Within DFT-HSE06, tetragonal AlPt<sub>2</sub>CaSi (P4/nmm, #129) (remark: doubtful: it includes the strain energy of another functional's geometry) is found to have a formation energy of -1.10 eV/atom.
The (101) face of tetragonal WV<sub>8</sub> (I4/mmm, #139) (thickness t = 11.3 Å) was studied in DFT-r2SCAN, where its surface energy equals 2.84 J/m2.
Within r2SCAN+rVV10, the (010) surface of PbN3Br (Pnma) (4.2 Å film) is found to have an ionization energy of 6.56 eV.
Within DFT-HSE06, the (10-11) face of rhombohedral InScO (R-3m, #166) (thickness t = 8.9 Å) is found to have a density of states within about 0.2 eV of the Fermi level of 0.289 states/eV per atom.
Within DFT-HSE06, monoclinic InAgSeTe (Cc, #9) is found to have a calculated smallest direct gap of 0.972 eV.
Within DFT-r2SCAN, a neutral Rh-on-Pd antisite defect in tetragonal In<sub>4</sub>Pd<sub>2</sub>Rh (I4/mmm, #139) (simulation box of 28 atoms) is found to have a mean outward shift of the defect site's first shell of neighbours of -0.029 Å and a largest shift of a host atom of 0.033 Å.
cubic Al<sub>4</sub>AgNi<sub>7</sub>Ti<sub>4</sub> (P-43m, #215) was studied in r2SCAN+rVV10, where its formation energy equals -0.54 eV/atom.
Within DFT (LDA), trigonal Pt<sub>2</sub>YSrP<sub>2</sub> (P-3m1, #164) (remark: doubtful: it includes the strain energy of another functional's geometry) is found to have a formation energy of -1.30 eV/atom.
Within r2SCAN+rVV10, the (110) face of tetragonal Al<sub>3</sub>Ni<sub>2</sub>Nb (P4/mmm, #123) (thickness t = 8.1 Å) is found to have a work function of 4.61 eV.
Within N12-SX, a Nb-on-Zr substitution in C15 Mo<sub>2</sub>Zr (Fd-3m, #227) (1-in-8 replacement) is found to have a density of states within about 0.4 eV of the Fermi level of 0.361 states/eV per atom.
The (11-20) surface of hcp Ni (P63/mmc) (7.3 Å film) was studied in DFT (LDA) (remark: doubtful: it includes the strain energy of another functional's geometry), where its surface energy equals 2.85 J/m2. As measured, Ni (phase not stated) has a mean surface energy of 1.81 J/m² (at melting point).
Neutral O at an interstitial site in tetragonal GaRh<sub>6</sub>Hf (P4/mmm, #123) (32-atom cell, chemical potentials of the pure elements) was studied in r2SCAN+D3(BJ)-ATM, where its formation energy equals -1.07 eV.
The (110) face of orthorhombic AlCe (Cmcm, #63) (thickness t = 14.4 Å) was studied in CHGNet 0.3.0 (machine-learned potential), where its surface energy equals 0.71 J/m2.
rhombohedral chromium silicon tritelluride (R-3, #148) was studied in rev-vdW-DF2, where its largest spin moment on one atom equals 3.021 μB. In the lab, it shows an ordered moment of 2.86 μB (layered rhombohedral, single crystal, for Cr, 2 K, dc magnetization).
Within BEEF-vdW, the (110) face of tetragonal AlZnPdRh (P4mm, #99) (thickness t = 8.5 Å) is found to have a work function of 4.97 eV.
Neutral interstitial La in tetragonal Au<sub>6</sub>LaSi<sub>2</sub> (P4/mmm, #123) (36-atom cell, chemical potentials of the pure elements) was studied in DFT-PBEsol (remark: doubtful: the cell, or its vacuum, may be too small for this result), where its formation energy equals 2.34 eV.
The (100) face of orthorhombic AgPS (Pnma, #62) (thickness t = 17.7 Å) was studied in MS-B86bl, where its calculated smallest direct gap equals 0.589 eV.
Within PET-OMat-S (machine-learned potential), a Zn-on-Mg substitution in tetragonal MgCaBa (I4mm, #107) (1-in-9 replacement) is found to have a substitution energy of -0.24 eV.
Within DFT-r2SCAN, the (001) face of monoclinic InRuO<sub>4</sub> (P2/c, #13) (thickness t = 7.8 Å) (remark: not the ground state) is found to have a surface energy of 1.48 J/m2.
A neutral Al-on-Co antisite defect (site 1 of 2) in tetragonal Al<sub>2</sub>Co<sub>2</sub>RhIrTi<sub>2</sub> (P-4m2, #115) (32-atom cell, chemical potentials of the pure elements) was studied in DFT-r2SCAN, where its formation energy equals 0.66 eV.
Within vdW-DF-cx, the (0001) surface of La2Pt6Zn (P-3m1) (18.2 Å film) is found to have a work function of 4.92 eV.
Within OFR2, a W-on-Sb substitution in rhombohedral Y<sub>8</sub>Sb<sub>3</sub>Te<sub>4</sub>S (R-3m, #166) (1-in-6 replacement) is found to have a density of states within about 0.4 eV of the Fermi level of 0.490 states/eV per atom.
Within MS-PBEl, Ti2NbAl3 (Cmmm) (remark: doubtful: it includes the strain energy of another functional's geometry) is found to have a formation energy of -0.40 eV/atom.
The (010) face of monoclinic BiOsSe (P2<sub>1</sub>/c, #14) (thickness t = 16.0 Å) was studied in OFR2, where its ionization energy equals 4.46 eV.
A free-standing 2D crystal of rhombohedral TlCaTeI (R3m, #160) (1-layer-thick film) was studied in SCAN+rVV10 (remark: doubtful), where its ionization energy equals 6.24 eV.
rhombohedral TlAcSe<sub>2</sub> (R-3m, #166) was studied in DFT-PBEsol, where its lowest optical phonon at the zone centre (negative if imaginary) equals 39.76 cm⁻¹.
Within DFT-r2SCAN, the (001) face of cubic uranium monoarsenide (Fm-3m, #225) (thickness t = 8.5 Å) (remark: doubtful: it includes the strain energy of another functional's geometry) is found to have a surface energy of 0.79 J/m2.
Within DFT-HSE06, tetragonal Ni<sub>8</sub>BC<sub>3</sub> (P422, #89) is found to have a density of states within about 0.4 eV of the Fermi level of 0.282 states/eV per atom.
The (11-20) face of rhombohedral CuO<sub>2</sub>Br (R-3m, #166) (thickness t = 7.9 Å) was studied in MACE-MPA-0 (machine-learned potential), where its surface energy equals 0.24 J/m2.
NpAsSe (P4/nmm) was studied in DFT (LDA), where its density of states within about 0.4 eV of the Fermi level equals 2.018 states/eV per atom, its spin polarisation near the Fermi level equals 88.83 % and its largest spin moment on one atom equals 3.305 μB.
Within MACE-MPA-0 (machine-learned potential), the (110) face of galena (lead sulphide) (thickness t = 6.3 Å) is found to have a surface energy of 0.48 J/m2.
A (10-11)-oriented film of SnMgP (approximately 8 Å thick, indexed in the unit cell of the ordered structure) was studied in DFT (LDA), where its work function equals 4.37 eV.